According to DFT (PBEsol), AgZn2GaO4 (silver zinc gallium oxide) (P2/m, No. 10) has a V/N of 11.3 Å³ per atom. According to DFT (PBEsol), Au3In (Pmmn) (+2.4% uniaxial strain along [100]) has a V/N of 17.9 Å³ per atom. In the lab, unstrained Au3In (Pmmn) shows a volume of 17.98 Å³/atom (diffraction). At the DFT (PBEsol) level, Cd4TeSSe2 (P3m1) (+3% biaxial strain in the (0001) plane) shows an E(ε) − E(0) of 11.80 meV/atom and a ⟨σ_∥⟩ (tension positive) of 2.246 GPa. At the GW (G₀W₀@PBE) level, ordered MoS0.5SeTe0.5 (P3m1, No. 156) (+1% biaxial strain in the (0001) plane) (remark: doubtful) shows a calculated minimum vertical band gap of 0.658 eV. According to HSE06@PBE, CdZn3S2Te2 (P-4m2) (+0.8% biaxial strain in the (001) plane) has a calculated minimum vertical band gap of 1.603 eV. At the DFT-LDA level, ordered GaP0.5As0.5 (F-43m, No. 216) shows a calculated VBM–CBM gap of 0.81 eV. Experiment gives GaP0.5As0.5 (alloy, F-43m) a band gap of 2.0 eV (300 K). At the GFN1-xTB (tight binding) level, CSi2N4 (P2_1/m, No. 11) shows a m_e* of 0.86 mₑ. At the PET-OMat-S (machine-learned potential) level, ordered Sr0.5Ca0.5TiO3 (P4/mmm, No. 123) (at 7.5 GPa) shows a V/N of 11.5 Å³ per atom. At the rev-vdW-DF2 level, MoTaS4 (molybdenum tantalum sulfide) (P-6m2, No. 187) (on the lattice of MoReS4) shows a DOS near E_F (about ±0.2 eV) of 0.391 states/eV per atom. According to DFT (PBE), Tl3I2Br (P-6m2, No. 187) has a hole effective mass m_h* harmonically averaged over directions of 0.387 mₑ, a VRH shear modulus G of 5.17 GPa, an aggregate Young's modulus Y (VRH) of 13.83 GPa, an elastic stiffness constant C11 of 17.45 GPa and an elastic stiffness constant C12 of 11.24 GPa. At the rev-vdW-DF2 level, YScGa4N6 (Cm) (-1.2% biaxial strain in the (001) plane) shows a m_e* of 0.42 mₑ. At the DFT (PBE) level, BaPb7Zn4S12 (barium lead zinc sulfide) (Pm, No. 6) shows a density of 6.163 g/cm3, an avg. NN distance r_NN of 2.541 angstrom, an a-axis length of 8.568 angstrom, a b-axis length of 4.093 angstrom, a c lattice constant of 17.16 angstrom and a conventional unit cell angle β of 90.21 °. At the MACE-MPA-0 (machine-learned potential) level, Ga4Al3N4P3 (Cm, No. 8) shows a ΔE_f of -0.57 eV atom⁻¹. At the PBE+D3(BJ) level, HfPtSe4 (hafnium platinum selenide) (C2/m, No. 12) (remark: doubtful) shows a DOS near E_F (about ±0.2 eV) of 0.136 states/eV per atom. At the CHGNet 0.3.0 (machine-learned potential) level, CrMoN2 (chromium molybdenum nitride) (P6_3/mmc, No. 194) shows a V/N of 9.1 Å³ per atom. At the DFT (r2SCAN) level, ordered Mg0.5Zn0.5O (C2/m, No. 12) (at 5 GPa) shows a distance from Zn to its farthest first-shell neighbor of 2.117 angstrom and a volumetric change of -2.612 %.